DFT results

When rock-salt SnAs in Fm-3m is calculated with GGA-PBE, the volume per atom is 24.4 A^3/atom. We ran GGA-PBE on HfSiC2 in P63mc (at 6 gigapascals) and found that its volume per atom is 12.8 A^3/atom. We ran r²SCAN on AlRu2Nb in Fm-3m and found that its volume per atom is 14.6 A^3/atom. When it is measured, the volume is 14.43 Å³/atom (diffraction). We ran GGA-PBEsol on Hf2Ba2P3Br3 in P-6m2 and found that its volume per atom is 26.3 A^3/atom. When In2Ag2PF in P4mm (at 10 gigapascals) is calculated with CHGNet 0.3.0 (machine-learned potential) (remark: doubtful: it relaxed to a cell whose proportions differ from the given one's by over 8%), the volume per atom is 17.7 A^3/atom. We ran GFN1-xTB (tight binding) on Ga2AlPAs2 in Pm (+1% biaxial strain in the (001) plane) and found that its volume per atom is 23.1 A^3/atom. When CsCl-type TlBr in Pm-3m is calculated with GGA-PBEsol, the volume per atom is 29.8 A^3/atom. In experiments on TlBr (Pm-3m), the volume is 31.52 Å³/atom (diffraction). When InScN2 in R-3m is calculated with r²SCAN, the volume per atom is 12.0 A^3/atom. When Co2Fe in C2/m (under biaxial strain of -1.5% in the (001) plane) is calculated with SevenNet-0 (machine-learned potential), the volume per atom is 10.5 A^3/atom. When ZnHg2Mg3Se6 in P3m1 is calculated with rVV10+SOC, the volume per atom is 27.6 A^3/atom. When Co4SrBaO8 in Imm2 is calculated with PBE+U, the volume per atom is 15.0 A^3/atom. When Ti3HfSi3Ge in Pm is calculated with MACE-MPA-0 (machine-learned potential), the volume per atom is 15.7 A^3/atom. We ran MACE-MPA-0 (machine-learned potential) on TaScO4 in Cmc21 (at 5 gigapascals) and found that its volume per atom is 12.5 A^3/atom. When Sn5Ge in Cm (+2.4% biaxial strain in the (010) plane) is calculated with GGA-PBEsol, the volume per atom is 33.6 A^3/atom. When SrRu2PbO6 in P4/mmm (at 2 GPa) is calculated with r²SCAN, the volume per atom is 12.1 A^3/atom. When HfSrP6 in Cm is calculated with GGA-PBE, the volume per atom is 20.2 A^3/atom. We ran GGA-PBEsol on KRbS3 in Cmc21 (+3% uniaxial deformation along [001]) and found that its volume per atom is 28.0 A^3/atom. We ran MEAM (force field) on NiCoMn2 in Pmmm (under biaxial strain of -1.5% in the (001) plane) and found that its volume per atom is 11.4 A^3/atom. We ran PET-OMat-S (machine-learned potential) on AlMn8Nb3 in P3m1 (under biaxial strain of -2% in the (0001) plane) and found that its volume per atom is 12.7 A^3/atom. When rutile GeO2 (under biaxial strain of -1% in the (001) plane) is calculated with PET-MAD-S 1.6 (machine-learned potential), the volume per atom is 9.2 A^3/atom. Experimentally, unstrained GeO2 (P42/mnm) has a volume of 9.26 Å³/atom (diffraction). When Mn4CaEuP4 in P2/m (under biaxial strain of -0.8% in the (001) plane) is calculated with GGA-PBE, the volume per atom is 16.8 A^3/atom. When löllingite-type RuAs2 is calculated with GGA-PBE, the volume per atom is 17.2 A^3/atom. Experimentally, it has a volume of 16.61 Å³/atom (diffraction). We ran GGA-PBEsol on ZnP4 in P41212 (-2.4% uniaxial deformation along [100]) and found that its volume per atom is 17.6 A^3/atom. When AgMo7 in C2/m (under biaxial strain of +1% in the (001) plane) is calculated with PET-OMat-S (machine-learned potential), the volume per atom is 16.1 A^3/atom.